With r²SCAN, we obtain for Zn2GeS4 (space group I-4) a r2SCAN electronic dielectric constant of 5.71. Calculations on NaCuO (space group No. 139) with r²SCAN yield a r2SCAN electronic dielectric constant of 4.35. With r²SCAN, we obtain for Y2TiSnO7 (space group No. 74) a r2SCAN electronic dielectric constant of 4.59. With r²SCAN, we obtain for Ca2Cd2P3 (space group No. 12) a r2SCAN electronic dielectric constant of 9.89. With r²SCAN, we obtain for Sn6SiO8 (space group No. 186) a r2SCAN electronic dielectric constant of 5.13. Calculations on BaTm2Te4 (space group Pnma) with r²SCAN yield a r2SCAN electronic dielectric constant of 7.49. Calculations on AgCd2InSe4 (space group I-42m) with r²SCAN yield a r2SCAN electronic dielectric constant of 7.33. With r²SCAN, we obtain for CdAlSbSe (space group No. 29) a r2SCAN electronic dielectric constant of 8.10. Calculations on InGa7O12 (space group No. 2) with r²SCAN yield a r2SCAN electronic dielectric constant of 3.81. Calculations on Sn4TeSe3 (space group No. 6) with r²SCAN yield a r2SCAN electronic dielectric constant of 16.70. With r²SCAN, we obtain for PbHfO3 (lead hafnium oxide) (space group No. 87) a r2SCAN electronic dielectric constant of 4.24. With r²SCAN, we obtain for CdZn3Se4 (space group No. 215) a r2SCAN electronic dielectric constant of 6.44. With r²SCAN, we obtain for HfSe2S (space group No. 11) a r2SCAN electronic dielectric constant of 10.68. With r²SCAN, we obtain for CaCdHf2O6 (space group No. 146) a r2SCAN electronic dielectric constant of 3.99. Calculations on BaBi2O6 (space group No. 162) with r²SCAN yield a r2SCAN electronic dielectric constant of 3.98. Calculations on PbSb2O6-type calcium metaantimonate with r²SCAN yield a r2SCAN electronic dielectric constant of 3.37. With r²SCAN, we obtain for Mg2HgCdS4 (space group I-4) a r2SCAN electronic dielectric constant of 4.97. With r²SCAN, we obtain for GaAl3As4 (space group I-43m) a r2SCAN electronic dielectric constant of 8.91. With r²SCAN, we obtain for CaAl2O4 (calcium monoaluminate) (space group No. 4) a r2SCAN electronic dielectric constant of 2.77. Calculations on Ag8TiS6 (space group Pna21) with r²SCAN yield a r2SCAN electronic dielectric constant of 9.01. With r²SCAN, we obtain for Ag2In2GeSe6 (space group Cc) a r2SCAN electronic dielectric constant of 7.07. Calculations on K2Sn2Se5 (space group No. 15) with r²SCAN yield a r2SCAN electronic dielectric constant of 6.43. Calculations on PdSe2O5 (space group No. 15) with r²SCAN yield a r2SCAN electronic dielectric constant of 4.27. With r²SCAN, we obtain for Bi4Se3S3 (space group No. 26) a r2SCAN electronic dielectric constant of 13.60. Experiment gives InGa2N3 (alloy, P63mc) an electronic permittivity of 5.48 (film, NIR-UV spectroscopic ellipsometry). Calculations on InGa2N3 (space group Cmc21) with r²SCAN yield a r2SCAN electronic dielectric constant of 6.14. With r²SCAN, we obtain for Lu2TiO5 (space group No. 63) a r2SCAN electronic dielectric constant of 4.16. With r²SCAN, we obtain for Rb2HgO2 (space group No. 139) a r2SCAN electronic dielectric constant of 2.95. Calculations on Pb3HgNb2O9 (space group Cm) with r²SCAN yield a r2SCAN electronic dielectric constant of 5.90. With r²SCAN, we obtain for Zn2SiS4 (space group No. 121) a r2SCAN electronic dielectric constant of 5.12. With r²SCAN, we obtain for Ra3Bi2O8 (space group No. 166) a r2SCAN electronic dielectric constant of 4.04. With r²SCAN, we obtain for BaZn2O3 (space group No. 71) a r2SCAN electronic dielectric constant of 4.37. Calculations on BiCuP2S6 (space group R-3) with r²SCAN yield a r2SCAN electronic dielectric constant of 7.17.